rhombohedral SnBi2CaO6 [#146], +1% uniaxial strain along [11-20], other dimensions held
functional: r2SCAN+D3(BJ)-ATM
one-third of the trace of the high-frequency dielectric tensor: 4.997
direction-averaged n(0): 2.236

tetragonal ZnTe [#136]
functional: PBEsol0
cell volume per atom: 29.4 Å^3/atom
measured: ZnTe (F-43m): volume = 28.08 Å³/atom (diffraction)

rhombohedral SnAg2GeCl6 [#146]
functional: PBEsol
cell volume per atom: 26.2 Å^3/atom

monoclinic PtNi5B6 [#8]
functional: LDA
near-Fermi-level density of states (DOS, window half-width ≈ 0.4 eV): 0.315 states/eV per atom

zircon-type TiSiO4
functional: r2SCAN
highest Γ-point phonon frequency of the simulation cell: 1030 1/cm

Sr2GeI6 [R-3m]
functional: optPBE-vdW
remark: without LO-TO splitting
highest Γ-point phonon frequency: 163 1/cm

MgGa2Se4 [Fd-3m]
functional: PBEsol
polycrystalline Poisson's ratio ν (Hill average): 0.353

tetragonal AlInCu2S4 [#121], -4.5% uniaxial strain along [001], other dimensions held
functional: PBEsol
remark: without LO-TO splitting
highest Γ-point phonon frequency: 473 1/cm

PbSn [R-3m]
functional: TASK
near-Fermi-level density of states (DOS, window half-width ≈ 0.2 eV): 0.129 states/eV per atom

orthorhombic Al2Mg2O5 [#46]
functional: SevenNet-l3i5 (machine-learned potential)
ΔHf: -2.79 eV/atom

rhombohedral InSc2Te [#160]
functional: PBEsol
minimum optical phonon frequency ω_min at the Γ point (imaginary modes negative): 77.81 1/cm

orthorhombic HfGeO4 [#20]
functional: PBEsol
cell volume per atom: 25.1 Å^3/atom
measured: HfGeO4 (I41/a): volume = 10.34 Å³/atom (diffraction)

tetragonal ZnPd6Y [#123]
functional: r2SCAN
ΔHf: -0.60 eV/atom

Fe2Pd3Ag [P4/mmm]
functional: HSEsol
calculated energy band gap: 0.00 eV

tetragonal GaBP2 [#115], -0.5% uniaxial strain along [001]
functional: PET-OMAD-S (machine-learned potential)
κl,avg (300 K): 81.97 W/(m K)
κ_lat ⊥ c at 300 K: 93.64 W/(m K)
c-axis phonon thermal conductivity κph at T = 300 K: 58.62 W/(m K)
average lattice thermal conductivity of the isotopically pure crystal at 300 K: 89.74 W/(m K)

BaSr2Tl4O9 [R32]
functional: r2SCAN
me*: 0.31 m_0

monoclinic GaIrMo4Nb2 [#6]
functional: r2SCAN
crystallographic density Dx: 10.91 g/cc
mean NN distance: 2.573 angstrom
unit-cell edge length a: 5.003 angstrom
cell parameter along the b axis: 5.010 angstrom
c: 5.049 angstrom
conventional-cell β: 90.54 degrees

tetragonal SnTa2Mg [#123]
functional: PBEsol
cell volume per atom: 18.5 Å^3/atom

MgZrPdAl [F-43m]
functional: r2SCAN
near-Fermi-level density of states (DOS, window half-width ≈ 0.2 eV): 0.422 states/eV per atom
average Fermi velocity: 5.328 10⁵ m/s
directionally averaged bare plasma frequency: 4.606 eV
bulk resistivity × MFP, directional mean: 14.07 10⁻¹⁶ Ω m²

monoclinic SnSi3Ge2N8 [#6]
functional: r2SCAN+D3(BJ)-ATM
directional harmonic mean hole mass ⟨1/mh*⟩⁻¹: 1.391 m_0

monoclinic Ba4P2ClBr [#10]
functional: PBEsol
cell volume per atom: 35.0 Å^3/atom

hexagonal Pt5Ce [#191]
functional: WC
net magnetic moment μ: 0.07 μB/atom

trigonal Zr3PtSSe7 [#156]
functional: rVV10
G_VRH: 23.53 GPa
Hill-averaged Young's modulus: 58.49 GPa
C11: 116.5 GPa
C12: 29.54 GPa
C13: 14.65 GPa
C33: 40.18 GPa

rhombohedral Sn3SeS5 [#146]
functional: rVV10
ΔHf: -0.46 eV/atom